{"compound": "hexagonal Ir3Os4Ta", "space_group": "P-6m2, #187", "method": "r2SCAN meta-GGA", "mean atomic volume [A^3/atom]": 14.5}
{"compound": "orthorhombic Cr3C2", "method": "r2SCAN meta-GGA", "shear modulus [GPa]": 166, "modulus of elasticity [GPa]": 401, "experiment": "shear modulus 182 GPa (polycrystal, ultrasonic interferometry), Young's modulus 386 GPa (Cr3C2 type)"}